DFT results

- GeSi8 (P21/m): DFT-HSE06 calculated smallest direct band-gap energy E_g,dir 1.29 eV, calculated band gap with SOC 1.21 eV
- L12 Pt3Sn (Pm-3m), (211) surface: DFT-r2SCAN E_surf 1.57 J m-2
- trigonal Ni-Cu-Bi compound NiCuBi2 (P-3m1): DFT-r2SCAN mass per unit volume 11.05 g/cm^3, E_compound − E_competing phases 59 meV per atom, E_coh per atom 3.22 eV per atom, N(E_F) 0.39 per eV per atom
- tetragonal AcSi2 (actinium silicide) (P4_2/mmc): r2SCAN+rVV10 V/N 23.7 Å^3/atom
- monoclinic Pr-Pd-Be compound PrPd3Be2 (C2/m): DFT-r2SCAN shear elastic modulus 41 GPa, modulus of elasticity in tension 110 GPa
- Cu2BeSiTe4 (I-4): a fit to the RPA's screening (on r2SCAN's bands) inverse screening radius 1.20 Å⁻¹
- triclinic Y16AuGa15O48 (yttrium gold gallium oxide) (P-1): r2SCANh V/N 11.0 Å^3/atom
- orthorhombic Ba-Co-Al compound Ba3Co4Al17 (Cmmm), (010) face, spin polarization neglected: DFT-r2SCAN electron work function 1.81 eV
- orthorhombic Cs-Li-Zn-Al compound CsLiZn12Al2 (Amm2): r2SCAN+rVV10 formation energy per atom -0.03 eV per atom
- hexagonal Sc2TaGaC2 (scandium tantalum gallium carbide) (P6_3/mmc): DFT-r2SCAN mass per unit volume 6.93 g/cm^3, E_compound − E_competing phases -1 meV per atom, E_coh per atom 6.47 eV per atom, N(E_F) 0.29 per eV per atom
- trigonal LiTlBaMg(PO4)2(SO4) (P-3), (0001) face: r2SCAN+rVV10 VBM depth below vacuum 9.88 eV
- Au: DFT-r2SCAN shear elastic modulus 18 GPa, modulus of elasticity in tension 52 GPa; vs observed: shear modulus = 27.5 GPa, Young's modulus = 80 GPa
- orthorhombic Mn3As (manganese arsenide) (Cmcm), (010) face: DFT-r2SCAN electron work function 3.57 eV
- Ag2Cd2P3S9 (R32): DFT-HSE06 formation energy per atom -0.42 eV per atom
- B2 TiRu (Pm-3m): DFT-r2SCAN V/N 14.4 Å^3/atom; vs observed: volume = 14.47 Å³/atom (diffraction)
- Fe6Ga2B (P-62m): DFT-r2SCAN formation energy per atom -0.14 eV per atom
- trigonal Li4Ca4Si2S5 (P-3m1), (01-16) face: DFT-r2SCAN E_surf 0.71 J m-2
- NiAs-type BaO (P6_3/mmc): r2SCAN+rVV10 formation energy per atom -2.82 eV per atom; vs observed: BaO (Fm-3m): formation enthalpy = -548 kJ/mol, or -2.84 eV/atom (298.15 K)
- Lu2HgO4 (C2/m): DFT-r2SCAN mass per unit volume 10.39 g/cm^3, E_compound − E_competing phases 17 meV per atom, E_coh per atom 5.78 eV per atom
- rhombohedral BaZr3N4 (barium zirconium nitride) (R-3m): DFT-r2SCAN calculated VBM–CBM gap 0.00 eV
- orthorhombic Mo2P (molybdenum phosphide) (Pnma): DFT-r2SCAN shear elastic modulus 133 GPa, modulus of elasticity in tension 338 GPa
- ZnMoO4 (P-1): DFT-r2SCAN net magnetization 0.00 μ_B/atom
- orthorhombic Y-Ni-Sn compound YNi4Sn (Cmmm): DFT-r2SCAN calculated VBM–CBM gap 0.00 eV
- α-MnS (Fm-3m): DFT-r2SCAN mass per unit volume 4.19 g/cm^3, E_compound − E_competing phases 45 meV per atom, E_coh per atom 4.17 eV per atom; vs observed: density = 3.99 g/cm³ (cubic, theoretical density), cohesive energy = 4.03 eV per atom